First-principles data

crystal	symmetry	case	experiment	method	remark	result
trigonal LiLuSeTe	P3m1	-	-	r2SCAN+rVV10	doubtful: it includes the strain energy of another functional's geometry	formation energy -1.7 eV per atom
monoclinic Sn$_3$GeSe$_4$	Cm	P = 0.5 GPa	-	DFT-HSE06	-	theoretical smallest direct gap 1.336 eV
hexagonal Ti$_2$Al	P$\bar{6}$2m	-	-	DFT-r2SCAN	-	lowest optical phonon at the zone centre (negative if imaginary) 187.5 cm⁻¹
Sr2LaNbO6	C2/m	-	-	HISS	-	theoretical band gap 5.4 eV
A15 Nb3Sn	Pm-3n	-	-	MACE-MPA-0 (machine-learned potential)	without LO-TO splitting	highest zone-center phonon 148 cm⁻¹
monoclinic ruthenium monoaluminide	P2/m	-	RuAl (Pm-3m): volume 13.39 Å³/atom (diffraction)	DFT-PBEsol	-	volume 14 Å³ per atom
tetragonal CsNaMg$_2$P$_2$	P4mm	-	-	DFT-HSE06	-	theoretical band gap 1.8 eV
tetragonal YZr$_2$Rh$_3$	P4/mmm	-	-	DFT-r2SCAN	-	volume 19 Å³ per atom
AlPSSe3	P1	-	-	AFQMC	-	cohesive energy 3.523 eV/atom
rhombohedral Rb$_2$MgC$_2$O$_6$	R$\bar{3}$m	-	-	PET-OMAD-S+D3(BJ) (machine-learned potential)	-	volume 13 Å³ per atom
α-silver gallate	R$\bar{3}$m	-3% strain applied along the [0001] axis	unstrained AgGaO2 (α, delafossite, R-3m): band gap 2.38 eV	DFT-HSE06	-	theoretical band gap 2.2 eV
L12 Pd3Sn	Pm-3m	+1.5% biaxial strain in the (111) plane	unstrained Pd3Sn (Pm-3m): volume 15.71 Å³/atom (diffraction)	PET-OMAD-S (machine-learned potential)	-	volume 16 Å³ per atom